Simulation summary

| Compound | Symmetry | Case | Method | Volume [Å³ per atom] | measured |
|---|---|---|---|---|---|
| Pt$_6$Be$_2$Al$_7$ | R$\bar{3}$, #148 | - | DFT-r2SCAN | 15.1 | - |
| α-sodium monouranate | - | - | DFT-r2SCAN | 13.8 | Na2UO4 (Pccn): volume 14.49 Å³/atom (diffraction) |
| Ta$_4$SiB | P4/mcc, #124 | - | DFT-r2SCAN | 14.8 | - |
| NaCuF$_4$ | Cmc2$_1$, #36 | - | r²SCAN+rVV10 | 12.1 | - |
| V$_2$Pt | I4/mmm, #139 | - | DFT-PBE | 14.2 | - |
| RbKBiAs | P2$_1$2$_1$2$_1$, #19 | - | r²SCAN+rVV10 | 37.1 | - |
| Li$_2$LaBiI$_6$ | P2$_1$/m, #11 | - | DFT-r2SCAN | 39.6 | - |
| zinc telluride | P$\bar{1}$, #2 | - | DFT-PBE | 29.4 | ZnTe (F-43m): volume 28.22 Å³/atom (diffraction) |
| Cs$_2$Hg$_3$S$_4$ | C2/c, #15 | no spin | r²SCAN+rVV10 | 30.0 | Cs2Hg3S4 (Ibam): volume 29.19 Å³/atom (293 K, diffraction) |
| Pu$_2$PTe | R$\bar{3}$m, #166 | - | DFT-PBE | 27.1 | - |
| cesium copper tribromide | C222$_1$, #20 | - | r²SCAN+rVV10 | 29.8 | volume 30.98 Å³/atom (diffraction) |
| Sr$_2$YAgSe$_4$ | Cmmm, #65 | - | DFT-r2SCAN | 27.8 | - |
| BiHfTaS6 | R3 | - | DFT-r2SCAN | 24.4 | - |
| LiMg$_2$Rh | Fm$\bar{3}$m, #225 | - | DFT-r2SCAN | 15.9 | - |
| RbAgMnF6 | F-43m | - | r²SCAN+U | 16.4 | - |
| Cs2Cd7Te8 | P1 | - | r²SCAN+rVV10 | 35.7 | - |
| BaLaMn$_2$O$_6$ | P4/mmm, #123 | - | DFT-r2SCAN | 11.8 | - |
| S2O3Cl3 | P1 | - | r²SCAN+D4 | 22.3 | - |
| NaLaNi$_2$O$_6$ | P3m1, #156 | - | DFT-r2SCAN | 11.6 | - |
| ZrCoNiGa | F$\bar{4}$3m, #216 | - | DFT-r2SCAN | 14.1 | - |
| MgCr7Rh2 | P4/mmm | - | DFT-r2SCAN | 13.5 | - |
| LiBePO4 | I-4 | - | r²SCAN0 | 9.7 | - |
| CeYBi | I4/mmm, #139 | - | DFT-PBE | 29.2 | - |
| NiMnO(AsO$_4$) | C2/c, #15 | - | r²SCAN+U | 11.6 | - |
| GdSI | P2$_1$/c, #14 | - | r²SCAN+D3 | 28.6 | - |
| Ti2MnFeCo4 | P4mm | - | DFT-r2SCAN | 12.5 | - |
| Na$_2$Li$_2$HgAs$_2$ | P6$_3$/mmc, #194 | no spin | DFT-r2SCAN | 24.5 | - |
| cubic tantalum nitride | - | - | DFT-r2SCAN | 10.6 | TaN (P6/mmm): volume 11.28 Å³/atom (diffraction) |
| CoNbO$_4$ | C2/m, #12 | - | DFT-r2SCAN | 11.7 | volume 11.76 Å³/atom (diffraction) |
| Cs2Hf6O13 | C2/m | - | r²SCANh | 15.9 | - |
| CsCoI$_3$ | Pm$\bar{3}$m, #221 | - | r²SCAN+U | 37.5 | - |
| Rb2SnI4 | Cmce | - | r²SCAN+rVV10 | 47.3 | - |